Calculated properties

| formula | symmetry | system | functional | remark | result | expt. |
|---|---|---|---|---|---|---|
| perovskite YTiO3 | Pnma | - | RPBE | - | magnetization M 0.20 Bohr magnetons per atom | net moment 0.168 μB/atom (in a field of 7 T along the easy axis, at 5 K, by SQUID magnetometry, on a single crystal) |
| GeSi3Ti4 | Fmmm, #69 | antimony-for-germanium substitution, substitution level 1/4 | r2SCAN+rVV10 | - | near-Fermi-level density of states (DOS, window half-width ≈ 0.4 eV) 0.586 states/eV per atom | - |
| Sb2Se2Te | R3m | sheet, 3 layers | r2SCAN+rVV10 | doubtful | E_vac − E_VBM 5.62 eV | - |
| C3Ge3Si2 | P3m1, #156 | neutral vacancy on the silicon sublattice (site 2 of 2), 32 atoms/cell | GGA-PBE | - | maximum change in position of a host atom 0.436 Å | - |
| Si4C3Ge | Pm | Ga substituting for Si (next to 4 C), 1 in 16 | PET-OMat-S (machine-learned potential) | - | ΔE_sub -0.24 eV | - |
| HgZn2Se3 | Imm2 | - | HSE06@PBE | - | calculated energy gap 1.29 eV | - |
| AgCrSSe | R3m, #160 | - | GGA-PBE | - | lattice parameter a 3.652 Å; unit-cell parameter c 20.72 Å | - |
| europium sulfide (001) | Fm-3m, #225 | thickness t = 11.4 Å | GGA-PBEsol | doubtful | near-Fermi-level density of states (DOS, window half-width ≈ 0.2 eV) 0.874 states/eV per atom; spin polarization around the Fermi energy 81.50 % | - |
| NiPtV (100) | Imm2, #44 | thickness t = 4.0 Å | GGA-PBEsol | - | near-Fermi-level density of states (DOS, window half-width ≈ 0.2 eV) 1.503 states/eV per atom | - |
| InSb | P3m1 | Ge substituting for In, 1 in 18 | LDA | doubtful: it includes the strain energy of another functional's geometry | ΔE_sub 0.85 eV | - |
| beta-tin nitride (0001) | - | thickness t = 3.5 Å | HSE | - | conduction band minimum below the vacuum level 4.65 eV | - |
| Ge2SSe3Sn2 | Pm, #6 | nanosheet, thickness of 2 layers | rev-vdW-DF2 | - | electron effective mass 0.25 m_e | - |
| orthorhombic BaBr2 | Pnma | neutral Ba interstitial, 24-atom cell, Br-rich | PET-OMat-S (machine-learned potential) | - | E_form 9.55 eV | - |
| Sc3TiN4 | Pm-3m | - | GGA-PBE | - | near-Fermi-level density of states (DOS, window half-width ≈ 0.4 eV) 0.174 states/eV per atom | - |
| HfMg2O6Zr | R3, #146 | - | GGA-PBE | - | speed of sound (shear waves, polycrystal) 3.530 km s⁻¹; Debye temperature from elastic constants 515.2 K | - |
| IGZO (11-20) | R3m, #160 | thickness t = 8.3 Å | vdW-DF | - | conduction band minimum below the vacuum level 4.65 eV | - |